How well do first-principles methods describe orthorhombic perovskite LaCrO3?

### Band gap
| source | value | notes |
|---|---|---|
| r2SCAN+rVV10 | 2.46 eV | calculated |
| r2SCANh | 3.85 eV | calculated |
| r2SCAN+U | 2.92 eV | calculated |
| r2SCAN meta-GGA | 2.46 eV | calculated |
| DFT (PBE) | 1.45 eV | calculated |
| HSE06 hybrid DFT | 4.41 eV | calculated |
| experiment | 3.4 eV | optical gap, orthorhombic, optical measurement |

### Formation energy
| source | value | notes |
|---|---|---|
| r2SCAN meta-GGA | -3.187 eV/atom | calculated |
| HSE06 hybrid DFT | -3.051 eV/atom | calculated |
| r2SCAN+rVV10 | -3.257 eV/atom | calculated |
| r2SCAN+U | -3.2 eV/atom | calculated |
| DFT (PBE) | -2.774 eV/atom | calculated |
| PBE+U | -3.197 eV/atom | calculated |
| experiment | -1536 kJ/mol, or -3.184 eV/atom | formation enthalpy, 298.15 K, from solid-state cell emf measured at 875-1175 K |